Calculated properties

rev-vdW-DF2 predicts that Sn₃PdSr₂ (Cm, No. 8) has a cell volume per atom of 28.7 Å3/atom.
PBEsol gives Ta2Mo (C2/m) (remark: doubtful: it relaxed to a cell whose proportions differ from the given one's by over 8%) a cell volume per atom of 16.7 Å3/atom.
MACE-MPA-0 (machine-learned potential) gives BeHg₄S₄Se (R3m, No. 160) a cell volume per atom of 25.0 Å3/atom.
HSE06 gives Pb₄SSe₂Te (R3m, No. 160) (biaxial ε∥ = -1.5%, (112̄0) plane) a cell volume per atom of 29.3 Å3/atom.
PBEsol gives Al₄CdSr (Cmmm, No. 65) a cell volume per atom of 21.8 Å3/atom.
B1WC predicts that Al₃In₃Sb₂As₄ (P3m1, No. 156) has a cell volume per atom of 27.1 Å3/atom.
MACE-MPA-0 (machine-learned potential) predicts that MgCdInBi (Pmmm) (remark: doubtful: it relaxed to a cell whose proportions differ from the given one's by over 8%) has a cell volume per atom of 26.1 Å3/atom.
optB88-vdW gives AgGaSe2 (R-3m) a cell volume per atom of 24.6 Å3/atom. In the lab, AgGaSe2 (I-42d) shows a volume of 24.26 Å³/atom (diffraction).
r2SCANh+SOC gives Hg₂SeS (C2/m, No. 12) a cell volume per atom of 25.0 Å3/atom.
PBEsol predicts that rock-salt CdS (biaxial ε∥ = +1%, (111) plane) has a cell volume per atom of 20.0 Å3/atom. In the lab, unstrained CdS (F-43m) shows a volume of 24.81 Å³/atom (diffraction).
AM05 predicts that NbSrO₃ (R3̄c, No. 167) has a cell volume per atom of 13.0 Å3/atom. In the lab, NbSrO3 (Pnma) shows a volume of 13.07 Å³/atom (diffraction).
r2SCAN gives In₄TaHf (P4/mmm, No. 123) a cell volume per atom of 22.3 Å3/atom.